DFT results

| Crystal | Space group | Case | Method | Volume [Å³/atom] | experiment |
|---|---|---|---|---|---|
| Mg2Co3Si | P63/mmc | - | r²SCAN | 13 | - |
| CaCoN | P42/mmc | - | r²SCAN | 15 | - |
| ZrSnTe4 | Cmc21 | - | vdW-DF3-opt2 | 31 | - |
| Ti4Ga2CN | P-3m1 | - | r²SCAN | 13 | - |
| CoP2 | P21/c | - | r²SCAN | 13 | - |
| Na2Sb4O11 | R-3c | - | HSE06 | 12 | - |
| Nd2Hg5 | Ibam | - | r²SCAN | 25 | - |
| AgZn2GaSe4 | I-4 | - | r²SCAN | 24 | - |
| K6Mn3Br14 | P3 | - | r2SCAN+rVV10 | 33 | - |
| Pd5BiSe2 | I4/mmm | - | r²SCAN | 20 | - |
| ZnIn2SnSb4 | I-42m | - | r²SCAN | 33 | - |
| Na2Zr(OH)6 | R3 | - | r2SCAN+rVV10 | 9 | - |
| Sr7Sn3O2 | Cmmm | - | r²SCAN | 28 | - |
| Sr4RhPd | C2/c | - | r²SCAN | 33 | - |
| ErUPt6 | P4/mmm | - | r2SCAN+rVV10 | 17 | - |
| Fe3Co4Al | Im-3m | - | r²SCAN | 11 | - |
| ScGa2 | Imma | - | r²SCAN | 18 | volume 18.06 Å³/atom (diffraction) |
| MgNi4Pt | F-43m | - | r²SCAN | 12 | - |
| Rb2LiGaF6 | R-3m | - | r²SCAN | 14 | volume 14.17 Å³/atom (diffraction) |
| TiFeCo2 | Fm-3m | - | r²SCAN | 12 | - |
| BaTl2 | P63/mmc | no spin | r²SCAN | 35 | - |
| BaErAl3SiO3N4 | P63mc | - | r2SCANh | 12 | - |
| 2H-AgAlO2 | - | - | r2SCAN+U | 11 | volume 11.09 Å³/atom (diffraction) |
| paramelaconite (Cu4O3) | - | - | r2SCAN+U | 12 | volume 12.09 Å³/atom (diffraction) |
| Ca2ZnGe3 | P6/mmm | - | r²SCAN | 22 | - |
| Ba2Mn(OH)6 | P21/c | - | r2SCAN+U | 11 | volume 11.10 Å³/atom (298 K, diffraction) |
| Nd2BiO2 | I4/mmm | - | GGA-PBEsol | 22 | - |
| Th2O(PO4)2 | Cmce | - | r²SCAN | 17 | - |
| Cu2InGaS4 | I-4 | - | r2SCANh | 20 | - |
| Tm4Pd3Ge | Pmm2 | - | r²SCAN | 21 | - |
| Ca4GdSe5 | I4/mmm | - | r²SCAN | 26 | - |
| RbAg3In2 | Cmcm | - | r²SCAN | 26 | - |